DFT results

crystal	symmetry	system	functional	remark	electron affinity (EA) [eV]	observed
zinc-blende SiGe	F-43m	(110) surface, 5.9 Å film, hydrogen-capped	revPBE	-	3.07	-
(100) AsGa2P2Sb surface	Imm2	t_film = 5.9 Å	DFT-PBE	-	4.80	-
zinc-blende AlP	F-43m	(110) surface, 15.6 Å film	r2SCAN+rVV10	-	4.46	-
barium lanthanum tantalum oxide Ba2LaTaO6	C2/m	(010) facet, t_film = 6.1 Å	DFT-PBE	-	1.59	-
CaMnO3	Pnma	(100) surface, 10.7 Å film	DFT (LDA)	not the ground state	5.59	-
(001) bcc quicksilver surface	-	t_film = 5.7 Å	WC	-	4.60	-
(010) CuInSSe surface	Cc	t_film = 12.2 Å	DFT-PBE	-	4.53	-
BiS3Sb3Te3	-	neutral S-on-Te antisite defect (site 1 of 3) in a sheet, supercell size: 20 atoms	DFT-PBEsol	doubtful	4.92	-
AlGaSSe	-	two-dimensional structure	DFT-PBEsol	doubtful	3.98	-
GeSiO4	Cmmm	(010) surface, 6.1 Å film	DFT (r2SCAN)	-	4.99	-
(110) B2 rubidium chloride surface	-	t_film = 13.7 Å	HSE06@PBE	-	0.93	RbCl (Fm-3m): electron affinity = 0.5 eV (film, photoelectric yield with synchrotron radiation)
Zr2IrAuSn2	R3m	(11-20) surface, 4.5 Å film	DFT (LDA)	-	4.22	-
gallium sesquiselenide (Ga2Se3)	-	(010)-oriented film, about 12 Å thick, with sulfur in place of the outermost selenium	DFT-PBEsol	-	4.17	-
MoSSe	P6_3mc	two-dimensional structure, 3-layer stack	r2SCAN+rVV10	doubtful	3.70	-
indium gallium aluminum arsenide In2Ga2AlAs5	R3m	(11-20) facet, t_film = 6.3 Å	DFT (r2SCAN)	-	4.62	-
(110) β-YPS surface	C2/m	t_film = 16.1 Å	DFT-PBEsol	-	2.08	-